When RbVBr3 (space group P63/mmc) (under uniaxial strain of -0.75% in the [1-100] direction) is calculated with MACE-MPA-0 (machine-learned potential), the cell volume per atom is 32.7 Å^3/atom. As measured, unstrained RbVBr3 (P63/mmc) has a volume of 29.85 Å³/atom (diffraction). We ran rev-vdW-DF2 on InB3N2P2 (space group Pmm2) (biaxial ε∥ = -1.5%, (010) plane) and found that its cell volume per atom is 13.7 Å^3/atom.